With DFT-LDA, we obtain for NaInRuH6 (P312) a formation energy of -0.27 eV per atom.
Calculations on Ba3Sr3P3ICl2 (Cm) ((001) in-plane biaxial strain of -1.2%) with r²SCAN yield an energy relative to the unstrained cell of 1.945 meV/atom and a mean in-plane stress, positive in tension of -0.757 GPa.
Calculations on MgHfRuPt (F-43m) with GGA-PBEsol yield a phonon-limited resistivity at 300 K of 10.5 μΩ cm.
With r²SCAN, we obtain for lead diselenide (I4/mcm) (+1.5% uniaxial strain parallel to [100]) a volume of 27.3 Å³ per atom.
Calculations on Al6N2P2SbAs (P1) with HSE yield a formation energy of -0.63 eV per atom.
Calculations on B2 NiMn (Pm-3m) with DFT-LDA yield a volume of 11.4 Å³ per atom. In experiments on it, the volume is 13.23 Å³/atom (diffraction).
With GGA-PBEsol, we obtain for Zn2Cd3SSe4 (Imm2) a formation energy of -0.62 eV per atom.
With HSE, we obtain for Mg3WAs3 (Cmcm) a formation energy of -0.07 eV per atom.
Calculations on LuBrI2 (P21/m) (lattice fixed to that of LaBrI2) with r²SCAN yield a theoretical smallest direct gap of 2.360 eV.
Calculations on In2B4As3Sb3 (P3m1) with PET-MAD-S 1.6 (machine-learned potential) yield a bulk modulus of 81 GPa.
Calculations on NbWSe3Te (P3m1) with optB88-vdW yield a density of states within about 0.2 eV of the Fermi level of 0.616 states/eV per atom.
With GGA-PBEsol, we obtain for CaY2SbN (P4/mmm) a density of states within about 0.2 eV of the Fermi level of 0.610 states/eV per atom, a shear modulus (Hill average) of 51.18 GPa, a Young's modulus (Hill average) of 127.7 GPa, an elastic constant C11 of 175.1 GPa, an elastic constant C12 of 58.24 GPa and an elastic constant C13 of 41.10 GPa.
Calculations on Ga7P2As3Sb2 (R3m) with HSE yield a theoretical band gap of 0.33 eV.
With PET-OMAD-S (machine-learned potential), we obtain for Sr2Nb2O7 (C2/m) a lowest optical phonon at the zone centre (negative if imaginary) of 90.19 cm⁻¹.
With HISS, we obtain for Cs3Rb2CuSb2 (R-3m) (shear strain of +4.5% between the [0001] and [11-20] directions) a theoretical smallest direct gap of 2.097 eV.
With DFT-LDA, we obtain for ordered GaP0.75Sb0.25 (Amm2) (lattice fixed to that of In4P3Sb) a theoretical band gap of 0.00 eV.
Calculations on TiMo7 (Im-3m) with MACE-MPA-0 (machine-learned potential) yield a formation energy of -0.09 eV per atom.
Calculations on CaLaCoNi (Amm2) with r²SCAN+rVV10 yield a theoretical band gap of 0.00 eV.
With DFT-LDA, we obtain for cubic niobium stannide a density of states within about 0.2 eV of the Fermi level of 1.510 states/eV per atom.
With DFT-LDA, we obtain for Pt2NiSi6 (P-3m1) a volume of 14.9 Å³ per atom.
Calculations on WNi3Zn2 (P4/mmm) with GGA-PBEsol yield a lowest optical phonon at the zone centre (negative if imaginary) of 95.84 cm⁻¹.
With HSE, we obtain for LaGaSe2 (Pmn21) a theoretical smallest direct gap of 2.226 eV, a hole mass (harmonic mean over directions) of 0.331 m_e, a shear modulus (Hill average) of 37.18 GPa, a Young's modulus (Hill average) of 92.02 GPa, a Poisson's ratio (Hill average) of 0.237 and a longitudinal speed of sound in a polycrystal of 4.202 km/s.
Calculations on Mg2CdZnSeS3 (Cm) with GGA-PBEsol (remark: doubtful) yield a hole mass (harmonic mean over directions) of 0.536 m_e.
Calculations on Mg4LaAg (P4/mmm) with GGA-PBEsol (remark: without LO-TO splitting) yield a highest zone-center phonon of 249 cm⁻¹.